compound, symmetry, system, method, atomic volume [Å³/atom], lab value
In2AsP, P-4m2, -, DFT (LDA), 25.9, -
InAlN2, P3m1, (0001) plane strained biaxially by +0.75%, r²SCAN+rVV10, 13.0, -
Ta5AlSiC3, R3m, -, DFT (r2SCAN), 13.4, -
W2Hf3C5, I-4m2, -, PET-MAD-S 1.6 (machine-learned potential), 14.5, -
Ag12Sn3Sb, Pmm2, +1.5% [100] uniaxial strain, PET-OMat-S (machine-learned potential), 19.6, -
Nb2O5, Pbam, +0.5% uniaxial strain along [010], DFT-PBEsol, 17.3, unstrained Nb2O5 (C2/c): volume 11.91 Å³/atom (diffraction)
Hf3P2Se2S, Amm2, -, DFT-PBE, 20.4, -
Co3Si2, P-6m2, -, PET-OMat-S (machine-learned potential), 11.9, -